* AlNbV in Imma: MACE-MPA-0 (machine-learned potential) atomic volume 15.8 A^3/atom
* CaTeF6 in C2/m: PBEsol atomic volume 20.0 A^3/atom
* AlPdTi in P63/mmc, +1% biaxial strain parallel to (0001): r2SCAN+SOC atomic volume 15.4 A^3/atom
* Al2GeS in I-42d: HSE06 atomic volume 22.0 A^3/atom
* Ag2Co3Cu in C2/m: PBEsol atomic volume 12.8 A^3/atom
* AuInNiPd in Pmmm, -1% biaxial strain parallel to (001): HSE03 atomic volume 15.5 A^3/atom
* Cu3GaNiZr in R3m: PBEsol atomic volume 13.2 A^3/atom
* ordered In0.8Ga0.2Sb in Imm2: HSE12s atomic volume 33.7 A^3/atom
* ordered SnS0.2Se0.6Te0.2 in R3m, [0001] axis strained uniaxially by -1.5%: LDA atomic volume 25.9 A^3/atom
* SrLaPd2P2 in P-3m1: r²SCAN atomic volume 21.6 A^3/atom
* ordered MgSe0.5S0.5 in P-4m2, SL with (m, n) = (3, 3): LAK atomic volume 24.5 A^3/atom
* K2AlF5 in P4/mmm: r²SCAN atomic volume 16.1 A^3/atom; vs measured: volume 16.45 Å³/atom (diffraction)
* ordered In0.25Ga0.25Al0.5Sb in P-4m2: PET-OMAD-S (machine-learned potential) atomic volume 30.3 A^3/atom
* AsAuBa2 in Fm-3m: PET-OMAD-S (machine-learned potential) atomic volume 30.4 A^3/atom
* RhV in P2/m, +2% biaxial strain parallel to (001): LDA atomic volume 13.3 A^3/atom; vs measured: unstrained RhV (P4/mmm): volume 13.58 Å³/atom (diffraction)
* GaIn2Zr in I4/mmm, P = 1.5 GPa: LDA atomic volume 19.3 A^3/atom
* LuYBi2 in C2/m: HSE06 atomic volume 30.7 A^3/atom
* FeV2 in P-3m1: HISS atomic volume 11.7 A^3/atom
* HgPb2Sn2Te5 in Imm2: r²SCAN atomic volume 32.5 A^3/atom
* Ga2In2LuN5 in Imm2: HSE06 atomic volume 14.0 A^3/atom
* I4In2Sn in C2/m: MACE-MPA-0 (machine-learned potential) atomic volume 46.6 A^3/atom
* As4CdGa2Sn in I-42m: PBEsol atomic volume 25.2 A^3/atom
* ordered Cd0.5Hg0.5Te in P-4m2, SL with (m, n) = (4, 4): r²SCAN atomic volume 35.4 A^3/atom
* Co5In3 in Im-3m: HSE06 (remark: doubtful) atomic volume 15.9 A^3/atom
* Mo2NbSi8W in P4/mmm: HSE06 atomic volume 13.6 A^3/atom
* Bi2SnZn in I-42d: r2SCAN+SOC atomic volume 35.1 A^3/atom
* AlMgPb2Y in P3m1: PET-OMat-S (machine-learned potential) atomic volume 27.8 A^3/atom
* Cu2NiPbO4 in P2/m: r²SCAN (remark: not the ground state) atomic volume 13.0 A^3/atom
* ordered Mg0.75Zn0.25O in Cmmm, +1.2% biaxial strain parallel to (001): r²SCAN atomic volume 9.5 A^3/atom
* CN2Ti2V in Imm2: HSE03 atomic volume 9.2 A^3/atom
* AlAuCa in P-62m: r2SCAN+SOC atomic volume 21.1 A^3/atom
* Br3Hg in C2: HSE06 (remark: doubtful: it relaxed to a cell whose proportions differ from the given one's by over 8%) atomic volume 42.5 A^3/atom